Calculated properties

spinel ZnGa2O4 (Fd-3m, no. 227) was studied in DFT (r2SCAN), where its volume equals 10.3 Å³/atom. Ti2PtN (R-3m, no. 166) was studied in BEEF-vdW, where its volume equals 12.9 Å³/atom. Measurements on unstrained SnS (Pnma) find a volume of 24.31 Å³/atom (diffraction). orthorhombic SnS (Pnma, no. 62) (+2% uniaxial strain along [001]) was studied in DFT (r2SCAN), where its volume equals 25.8 Å³/atom. Within hybrid DFT (HSE06), YMgZnAl (F-43m, no. 216) (at 1.5 GPa) is found to have a volume of 20.1 Å³/atom. MnFeAl2 (P4/mmm) (+1% biaxial strain in the (100) plane) was studied in MACE-MPA-0 (machine-learned potential), where its volume equals 12.6 Å³/atom. K4AgCl5 (R-3m) was studied in SevenNet-l3i5 (machine-learned potential), where its volume equals 29.9 Å³/atom. Within optB88-vdW, Sr2YAgS4 (P2/m, no. 10) is found to have a volume of 24.4 Å³/atom. Within DFT (r2SCAN), LiIn2SbTe2 (I-4m2, no. 119) (-0.75% biaxial strain in the (110) plane) is found to have a volume of 33.7 Å³/atom. Within PET-OMat-S (machine-learned potential), ordered CsNa0.5Li0.5Se (P-4m2, no. 115) is found to have a volume of 32.6 Å³/atom. Within TM, PdAl (R-3m, no. 166) is found to have a volume of 14.1 Å³/atom. SnSbAs2 (Cm, no. 8) was studied in SG4, where its volume equals 23.6 Å³/atom. Hf3CN2 (Immm) was studied in PET-OMat-S (machine-learned potential), where its volume equals 12.0 Å³/atom.